Computed values

Crystal	Symmetry	Case	expt.	Functional	Result
AlGa2N3	P3m1, #156	(0001) in-plane biaxial strain of -1%	AlGa2N3 (alloy, P63mc): band gap 4.09 eV (film, photoluminescence peak)	HSE06	calculated minimum direct energy gap 3.863 eV; ΔE vs. the undeformed cell 3.269 meV/atom; mean in-plane stress σ_∥ (positive = tensile) -4.807 GPa
Fe2Pt	P-3m1	-	-	EAM (force field)	volume 12 Å^3/atom
Zn3HfSe2Br6	P21/c	-	-	PET-OMat-S (machine-learned potential)	VRH shear modulus G 11.49 GPa; E_VRH 28.52 GPa; ν_VRH 0.241; aggregate compressional wave velocity V_P 2.658 km s⁻¹; polycrystalline shear wave velocity 1.553 km s⁻¹; θ_D from elastic constants 166.2 K
CdMgCs4Si2	C2/m, #12	-	-	PBEsol	calculated minimum direct energy gap 0.197 eV
C10H8I2N2Pt	C2/c	at 1 GPa	-	LDA	directionally averaged hole effective mass (harmonic mean) 2.707 m₀
InKI3	R3, #146	-	-	LDA	formation energy from the elements -1.2 eV per atom
C2H2N6O4	P2_1/c, #14	at 1.5 GPa	-	HSE06+D3(BJ)	calculated energy gap 4.9 eV
GaB4N3P2	R3m	-	-	r²SCAN	calculated energy gap 0.7 eV